We ran DFT (r2SCAN) on Cd5S3Te2 (space group R3m) and found that its formation energy from the elements is -0.67 eV per atom.
We ran r2SCAN+SOC on Pd<sub>2</sub>AuCu<sub>2</sub> (space group #12) (remark: doubtful: it includes the strain energy of another functional's geometry) and found that its formation energy from the elements is -0.12 eV per atom.
We ran PET-OMat-S (machine-learned potential) on UFeGa (space group #189) and found that its formation energy from the elements is -0.23 eV per atom.
When Ir<sub>4</sub>Sb<sub>3</sub>AsS<sub>4</sub> (space group #146) is calculated with PET-OMat-S (machine-learned potential), the formation energy from the elements is -0.48 eV per atom.
When MgZnSe<sub>2</sub> (space group #122) is calculated with OFR2 (remark: doubtful: it includes the strain energy of another functional's geometry), the formation energy from the elements is -1.02 eV per atom.
We ran PET-MAD-S 1.6 (machine-learned potential) on Y<sub>3</sub>Au<sub>2</sub>Ge<sub>4</sub> (space group #12) and found that its formation energy from the elements is -0.82 eV per atom.
We ran r2SCAN+SOC on SrPt2Si (space group P6222) (remark: doubtful: it includes the strain energy of another functional's geometry) and found that its formation energy from the elements is -1.03 eV per atom.
We ran hybrid DFT (HSE06) on Zr<sub>3</sub>TiO<sub>8</sub> (space group #65) and found that its formation energy from the elements is -3.44 eV per atom.
When rock-salt SrPo is calculated with PBEsol+SOC (remark: doubtful: it includes the strain energy of another functional's geometry), the formation energy from the elements is -1.36 eV per atom.
When NbMoN (space group P4/nmm) is calculated with DFT (PBEsol), the formation energy from the elements is -0.91 eV per atom.
When Cs<sub>4</sub>BeP<sub>2</sub> (space group #166) is calculated with MS2, the formation energy from the elements is -0.44 eV per atom.
When Sb2Te3 (R-3m) is measured, the formation enthalpy is -58.9 kJ/mol (at 298 K, by electromotive force measurements). We ran optB88-vdW on Sb2Te3 (space group P-3m1) and found that its formation energy from the elements is -0.11 eV per atom.
We ran MACE-MPA-0 (machine-learned potential) on HfTi<sub>7</sub>N<sub>4</sub> (space group #44) and found that its formation energy from the elements is -1.32 eV per atom.
We ran hybrid DFT (HSE06) on Ba2MgAl2As4 (space group C2/m) (remark: doubtful: it includes the strain energy of another functional's geometry) and found that its formation energy from the elements is -0.96 eV per atom.
When GaAl<sub>2</sub>B<sub>2</sub>N<sub>5</sub> (space group #44) is calculated with DFT-LDA (remark: doubtful: it includes the strain energy of another functional's geometry), the formation energy from the elements is -1.19 eV per atom.
We ran DFT (PBEsol) on Mg<sub>2</sub>La<sub>3</sub>In (space group #123) and found that its formation energy from the elements is -0.23 eV per atom.